{"formula": "AuInCl4", "sg": "C2/m", "xc": "PBE+D3(BJ)", "shortest Au–X distance (X in the first shell) [Å]": 2.668, "maximum first-shell bond length around gold [Å]": 2.668}
{"formula": "Ga2AlSb3", "sg": "Imm2", "xc": "GW (G0W0@PBE)", "calculated Eg (direct) [eV]": 0.818}
{"formula": "Ta2Zr3CN4", "sg": "I4/mmm", "xc": "DFT-PBE", "DOS near EF (about ±0.2 eV) [states/eV per atom]": 0.307}
{"formula": "Mg6Cu16Si7-type Hf6Ni16Ge7", "xc": "DFT-PBE", "lattice parameter a [Å]": 11.59, "measured": "a = 11.606 Å (Mg6Cu16Si7 type)"}
{"formula": "ordered Mg0.5Zn0.5O", "sg": "P3m1", "case": "-1.6% uniaxial strain along [0001]", "xc": "DFT-PBE", "low-frequency dielectric constant": 7.8}
{"formula": "ilmenite-type manganese metastannate", "xc": "DFT-PBEsol", "volume [Å³ per atom]": 12.0, "measured": "volume = 12.02 Å³/atom (diffraction)"}
{"formula": "ordered Hg0.5Cd0.5S0.5Te0.5", "sg": "P3m1", "case": "+1.5% uniaxial strain along [11-20]", "xc": "DFT-PBEsol", "minimum optical phonon frequency ω_min at the Γ point (imaginary modes negative) [1/cm]": 23.98}
{"formula": "AsI3 (arsenic(III) iodide)", "sg": "R-3", "case": "+1.6% uniaxial strain along [1-100], other dimensions held", "xc": "HSE06@PBE", "calculated Eg (direct) [eV]": 2.887}
{"formula": "TiRuIrAl", "sg": "P4mm", "xc": "DFT-PBEsol", "minimum optical phonon frequency ω_min at the Γ point (imaginary modes negative) [1/cm]": 144.8}
{"formula": "MgCdScGa3O8", "sg": "R3m", "xc": "r²SCAN+rVV10", "calculated Eg (direct) [eV]": 2.999}
{"formula": "ordered Al0.625Ga0.375Te0.5Se0.5", "case": "sheet, -0.8% biaxial strain in its plane", "xc": "HSE06@PBE", "remark": "doubtful", "VBM depth below vacuum [eV]": 5.34}
{"formula": "Fe2PtNi", "sg": "Pmmm", "case": "+1.6% biaxial strain in the (010) plane", "xc": "DFT-PBEsol", "volume [Å³ per atom]": 12.3}